With PET-MAD-S 1.6 (machine-learned potential), we obtain for Cu2ZnSnS4 [I-4] an average volume per atom of 19.9 Å³ per atom. Experimentally, it has a volume of 20.02 Å³/atom (293 K, diffraction). With GGA-PBE, we obtain for AlBNAs [P3m1] an average volume per atom of 12.6 Å³ per atom. Calculations on ordered AlSb0.5As0.5 [Pca21] (periodic 2/2 multilayer) with GGA-PBE yield an average volume per atom of 26.6 Å³ per atom. With PET-OMat-S (machine-learned potential), we obtain for TaWCN [P3m1] (periodic 3/3 multilayer) an average volume per atom of 13.1 Å³ per atom. Calculations on GeZrO4 [Pc] with GGA-PBE yield an average volume per atom of 10.8 Å³ per atom. Experimentally, GeZrO4 (I41/a) has a volume of 10.41 Å³/atom (diffraction). Calculations on YBiO2Cl2 [Pmm2] (periodic 3/3 multilayer) with LDA yield an average volume per atom of 16.9 Å³ per atom. With GGA-PBEsol, we obtain for Pb3CdTe2Se2 [Cm] (periodic 1/1 multilayer) an average volume per atom of 29.2 Å³ per atom. Calculations on ordered BeBr1.5Cl0.5 [Cm] with PET-OMat-S+D3(BJ) (machine-learned potential) yield an average volume per atom of 25.4 Å³ per atom. Calculations on ordered Mo0.5W0.5Re3 [P-6m2] (periodic 1/1 multilayer) with PET-OMAD-S (machine-learned potential) yield an average volume per atom of 14.9 Å³ per atom. Calculations on In4Ga2Sb3As3 [Pmn21] (periodic 2/2 multilayer) with r²SCAN yield an average volume per atom of 29.8 Å³ per atom. With GGA-PBE, we obtain for ZrTiSiGe [Pm] an average volume per atom of 17.1 Å³ per atom. With GGA-PBEsol, we obtain for ordered Mg2Si0.5Ge0.5 [P4/nmm] (periodic 2/2 multilayer) an average volume per atom of 21.3 Å³ per atom. Calculations on ordered Cd0.5Hg0.5S [Pca21] (periodic 2/2 multilayer) with Stillinger-Weber (force field) yield an average volume per atom of 25.0 Å³ per atom. With SCAN, we obtain for body-centered cubic Mo an average volume per atom of 15.5 Å³ per atom. Experiment gives it a volume of 15.58 Å³/atom (diffraction). Calculations on BaSrCuO2Br [R3m] (periodic 1/1 multilayer) with MACE-MPA-0+D3(BJ) (machine-learned potential) yield an average volume per atom of 24.2 Å³ per atom. Calculations on NbMoN2 [P-3m1] with GGA-PBEsol yield an average volume per atom of 10.3 Å³ per atom.